Simulation summary

compound, symmetry, case, theory, cell volume per atom [Å^3/atom], experiment
titanium indium oxide Ti3InO, Cmcm, -, r²SCAN, 14.9, -
YIn7Al24P32, P-43m, -, r2SCANh, 21.8, -
rock-salt BaO, Fm-3m, -, r²SCAN, 21.3, -
cadmium indium telluride, R-3m, spin polarization neglected, r2SCAN+rVV10, 29.9, CdIn2Te4 (I-4): volume = 34.10 Å³/atom (diffraction)
lithium bismuth oxide Li5BiO5, C2/m, -, r²SCAN, 10.5, Li5BiO5 (Cm): volume = 10.52 Å³/atom (diffraction)
SnAsTe3, R3m, -, r²SCAN, 30.9, -
nickel antimonate, P4_2/mnm, -, r2SCAN+U, 11.2, -
AuPS, Pnma, -, r²SCAN, 20.2, -
Ca2PrPd3 intermetallic, Cmmm, -, r2SCAN+rVV10, 22.1, -
HfTeO5, Cc, -, r2SCAN+rVV10, 11.7, -
magnesium palladium antimonide MgPd5Sb, P4/mmm, -, r²SCAN, 16.8, -
Ba3MgNb2O9, P-3m1, -, r²SCAN, 13.7, volume = 13.65 Å³/atom (diffraction)
nickel manganese oxide Ni2Mn3O8, P6_3mc, -, r2SCAN+U, 10.1, -
ThHf7O16, Fm-3m, -, r2SCAN0, 11.1, -
Co6Al19 intermetallic, C2/m, -, MS2, 14.2, -
CoNi3Ge4, Pm, -, PBEsol, 13.0, -
Ga3SiCN3, Pmn2_1, -, HSE06+D3, 10.8, -
lanthanum cobalt copper antimonide La16CoCu15Sb32, I-42m, -, r2SCAN+rVV10, 24.8, -
nickel vanadium sulfide NiV2S4, P-3m1, -, r2SCAN+U+rVV10, 16.3, -
La3RhO6, R-3, -, r²SCAN, 15.5, -
barium scandium nitride Ba3ScN3, P6_3/m, -, r²SCAN, 24.8, -
double perovskite Nd2CoMnO6, -, -, r2SCAN+U, 11.6, -
Bi4RhGe5O18, P1, -, r²SCAN, 14.7, -
strontium tantalum oxide Sr6TaO8, Fm-3m, -, r²SCAN, 17.6, -
CaMgNi4, F-43m, -, r²SCAN, 14.0, -
hafnium copper tin phosphide Hf36CuSn18P17, P-3m1, -, PBEsol, 20.0, -
V3Pd5, Pbam, -, r²SCAN, 14.6, -
barium lanthanum beryllium oxide BaLa2BeO5, P2_1/c, -, r²SCAN, 14.1, volume = 14.01 Å³/atom (diffraction)
zirconium aluminum carbide Zr4AlC2, Cmcm, -, PBEsol, 16.3, -
zinc cyanamide, R-3m, -, r2SCAN+rVV10, 10.5, "ZnCN2 (I-42d): volume = 13.16 Å³/atom (293 K, diffraction)"
copper tin phosphide Cu4SnP10, R3m, -, r²SCAN, 18.1, -
lanthanum hafnium oxide La2Hf3O9, C2/m, -, r2SCAN+rVV10, 14.4, -